DFT results

Within PBEsol, θ-TaN (P-6m2) (at 3 GPa) is found to have an average volume per atom of 11 Å³/atom. Experiment gives TaN (P-6m2) at ambient pressure a volume of 10.78 Å³/atom (diffraction).
tetragonal AlTi (P4/nmm) (uniaxial [110] strain of +2%) was studied in r2SCAN, where its average volume per atom equals 16 Å³/atom.
cubic Cu4OS (P-43m) (uniaxial [111] strain of -1%) was studied in PBEsol, where its average volume per atom equals 16 Å³/atom.
rhombohedral LuSF (R-3m) was studied in WC, where its average volume per atom equals 18 Å³/atom. In the lab, it shows a volume of 18.72 Å³/atom (diffraction).
orthorhombic Hf3SiO8 (Immm) (biaxially strained by -0.75% in the (100) plane) was studied in PBEsol, where its average volume per atom equals 11 Å³/atom.
Within PET-OMat-S (machine-learned potential), trigonal ordered Mg0.5Zn0.5O (P3m1) (biaxially strained by -2.4% in the (0001) plane) is found to have an average volume per atom of 12 Å³/atom.
Within r2SCAN, monoclinic WTa6C7 (C2/m) is found to have an average volume per atom of 11 Å³/atom.
Within GFN1-xTB (tight binding), alpha-Sn (Fd-3m) (-1.6% uniaxial strain along [001]) is found to have an average volume per atom of 34 Å³/atom. As measured, unstrained Sn (Fd-3m) has a volume of 34.19 Å³/atom (diffraction).
Within PBE, L12 Pt3Ni (Pm-3m) is found to have an average volume per atom of 15 Å³/atom.
rhombohedral Re3MoS4Te4 (R3m) (biaxially strained by -3% in the (0001) plane) was studied in SevenNet-l3i5 (machine-learned potential), where its average volume per atom equals 22 Å³/atom.
Within MS2, rock salt RbCl (Fm-3m) is found to have an average volume per atom of 36 Å³/atom. In the lab, it shows a volume of 35.63 Å³/atom (diffraction).
Within SevenNet-0+D3(BJ) (machine-learned potential), hexagonal TlGaBi2O6 (P-6m2) is found to have an average volume per atom of 15 Å³/atom.
Within PBEsol, orthorhombic ordered W0.2Mo0.8 (Fmmm) is found to have an average volume per atom of 15 Å³/atom.
rhombohedral AlTiO3 (R-3) was studied in SevenNet-0 (machine-learned potential), where its average volume per atom equals 10 Å³/atom.
Within PBEsol, orthorhombic AlAuGe2O6 (Pmm2) (at 5 GPa) is found to have an average volume per atom of 11 Å³/atom.
fluorite-type LuH2 (Fm-3m) was studied in PBE, where its average volume per atom equals 11 Å³/atom. In the lab, it shows a volume of 10.62 Å³/atom (diffraction).
trigonal ordered Ge0.625Si0.375 (P3m1) (uniaxial [11-20] strain of +0.5%) was studied in PET-OMAD-S (machine-learned potential), where its average volume per atom equals 22 Å³/atom.
Within PBEsol, L12 PtFe3 (uniaxial [001] strain of +2%) is found to have an average volume per atom of 12 Å³/atom. Measurements on unstrained PtFe3 (Pm-3m) find a volume of 12.97 Å³/atom (diffraction).
Within PET-OMat-S (machine-learned potential), Ti4GaC2Bi (P-6m2) (+1.5% uniaxial strain along [0001]) is found to have an average volume per atom of 15 Å³/atom.
orthorhombic VHgNa4O5 (Cmcm) was studied in PBE+U, where its average volume per atom equals 14 Å³/atom.
zinc-blende GaAs (F-43m) was studied in PBE, where its average volume per atom equals 24 Å³/atom. Experimentally, GaAs (F-43m) has a volume of 22.59 Å³/atom (diffraction).
Within PBEsol, Hf3V2N5 (Immm) is found to have an average volume per atom of 10 Å³/atom.
Within PBEsol, tetragonal ZrHfSi2O8 (I-4m2) (at 3 GPa) is found to have an average volume per atom of 11 Å³/atom.
trigonal ScB5N6 (P3m1) was studied in r2SCAN+D3(BJ), where its average volume per atom equals 10 Å³/atom.
Within r2SCAN, Y2Hf2O7 (C2/m) is found to have an average volume per atom of 16 Å³/atom.
Within MACE-MPA-0 (machine-learned potential), CoNi6Cu (P4/mmm) (+1.6% uniaxial strain along [001]) is found to have an average volume per atom of 11 Å³/atom.
α-MgSO4 (biaxially strained by -1% in the (001) plane) was studied in r2SCAN, where its average volume per atom equals 11 Å³/atom. Experiment gives unstrained MgSO4 (Cmcm) a volume of 11.03 Å³/atom (300 K, diffraction).
IrAuGe2 (Pmn21) was studied in PET-OMat-S (machine-learned potential), where its average volume per atom equals 17 Å³/atom.
monoclinic ordered WS0.5Se1.5 (P21/m) was studied in rev-vdW-DF2, where its average volume per atom equals 20 Å³/atom.
hexagonal Co2Fe (P-6m2) (biaxially strained by +2.4% in the (0001) plane) was studied in PBEsol, where its average volume per atom equals 11 Å³/atom.
CaTi2Pb2 (P4/nmm) (at 4 GPa) was studied in PET-OMAD-S (machine-learned potential), where its average volume per atom equals 24 Å³/atom.
rhombohedral Ge2ZrSnO6 (R3m) (biaxially strained by -1% in the (10-10) plane) was studied in MACE-MPA-0 (machine-learned potential), where its average volume per atom equals 14 Å³/atom.